According to DFT (r2SCAN), an ultrathin sheet of ordered LaSe₀.₅S₀.₅Te₂ (Amm2, #38) (1 layer thick) (remark: doubtful: it includes the strain energy of another functional's geometry) has a heat of formation of -1.43 eV atom⁻¹.

According to hybrid DFT (HSE06), the (101̄0) facet of iron tetraboride (P6₃/mmc, #194) (4.9 Å thick layer) has a calculated energy gap of 0.00 eV. In experiments on bulk FeB4 (Pnnm), the band gap is 0 eV (a metal, no gap).

At the DFT (PBEsol) level, Ru₃PtZn (C2/c, #15) shows a transverse acoustic velocity vT in polycrystalline form of 3.057 km s⁻¹ and a Debye temperature from elastic wave velocities of 425.5 K.

At the hybrid DFT (HSE06) level, PtRh₄ (I4/m, #87) shows a volume of 13.8 Å^3/atom.

According to DFT (PBEsol), a Ge_{Si} center (next to 8 Nb and 2 Si) in TaNb₄Si₃ (C2/c, #15) (on 1 of 12 sublattice sites) has an energy of substitution of 0.61 eV.

According to HSE12s, the (1 0 1) facet of Y₅PtAu₄ (P4/mmm, #123) (13.9 Å thick layer) has a density of states within about 0.2 eV of the Fermi energy of 0.520 states/eV per atom.

According to DFT (PBEsol), a V_{Fe}[0] center (7-fold site) in Sc₃Fe₇Ga₂ (C2/m, #12) (36-atom cell, chemical potentials of the pure elements) has an energy of formation of 2.10 eV.

At the hybrid DFT (HSE06) level, the (101̄0) facet of ScCuIn (P6̄2m, #189) (19.0 Å thick layer) shows a workfunction of 3.76 eV.

At the DFT (PBEsol) level, ordered In₀.₆₂₅Al₀.₃₇₅P₀.₈₇₅As₀.₁₂₅ (R3m, #160) shows a calculated largest energy gap near the Fermi level of 0.648 eV and a calculated gap between the highest occupied and lowest unoccupied levels of 0.648 eV.

At the DFT (PBEsol) level, LaCe₅CoSn₂ (Amm2, #38) shows an average bond length from Ce to its 2 closest atoms of 2.958 Å.

At the DFT (PBEsol) level, ZrSnS₄ (Imma, #74) shows a direction-averaged hole mass mh (harmonic mean) of 0.633 m_e.

At the DFT (r2SCAN) level, a V_{In}[0] center (site 6 of 8) in ordered InP₀.₆₂₅As₀.₃₇₅ (P3m1, #156) (48-atom cell, chemical potentials of the pure elements) shows an energy of formation of 4.46 eV.

At the hybrid DFT (HSE06) level, the (112̄0) facet of YHfN₂ (R3̄m, #166) (6.5 Å thick layer) shows a workfunction of 3.09 eV.

At the AM05 level, a V_{Mo}[0] center (site 1 of 2) in Mo₂Ru₃Co₃ (P6̄m2, #187) (24-atom cell, chemical potentials of the pure elements) (remark: doubtful: it includes the strain energy of another functional's geometry) shows an energy of formation of 4.21 eV.

At the MACE-MPA-0 (machine-learned potential) level, MgCo₂P₂ (Fmmm, #69) shows an elastic stiffness coefficient c44 of 39.39 GPa, a Poisson's ratio (Voigt–Reuss–Hill average) of 0.332, a polycrystalline longitudinal elastic wave velocity vl of 6.192 km s⁻¹, a transverse acoustic velocity vT in polycrystalline form of 3.108 km s⁻¹ and a Debye temperature from elastic wave velocities of 445.1 K.

According to HISS, the (010) surface of Ba3SiI2 (Fddd) (6.9 Å film) has a calculated Eg (direct) of 0.980 eV.

According to PET-OMAD-S (machine-learned potential), YScNb₃C₄ (Cm, #8) has a volume of 13.3 Å^3/atom.

At the DFT (PBEsol) level, ScHf₄N₅ (R3̄m, #166) shows a density of states within about 0.4 eV of the Fermi energy of 0.262 states/eV per atom.

At the DFT-LDA level, TiCu₂Al (P2/m, #10) shows a density of states within about 0.4 eV of the Fermi energy of 0.845 states/eV per atom.

At the DFT (PBEsol) level, In2SbTe (P4/mmm) shows a lowest q = 0 optical phonon frequency ν_opt (minus sign if imaginary) of 21.22 1/cm.

According to DFT (r2SCAN), LuCuCoP2 (I-4m2) has a unit-cell parameter a of 3.800 Å, a c-axis lattice parameter of 9.481 Å, a mass density of 8.717 g/cm^3, a mean nearest-neighbour distance of 2.396 Å and a shortest interatomic distance of 2.265 Å.

According to DFT (r2SCAN), La2AsSe (R-3m) has a unit-cell parameter a of 4.349 Å and a c-axis lattice parameter of 21.33 Å.

At the DFT (r2SCAN) level, ordered Ca₄Mg₀.₅Zn₂.₅ (Amm2, #38) shows an average bond length from Zn to its 12 closest atoms of 3.255 Å.

According to DFT (PBEsol), Pd substituting for Pt (next to 12 Pt) in RhPt4 (R-3m) (1 in 28) has a density of states within about 0.4 eV of the Fermi energy of 1.532 states/eV per atom.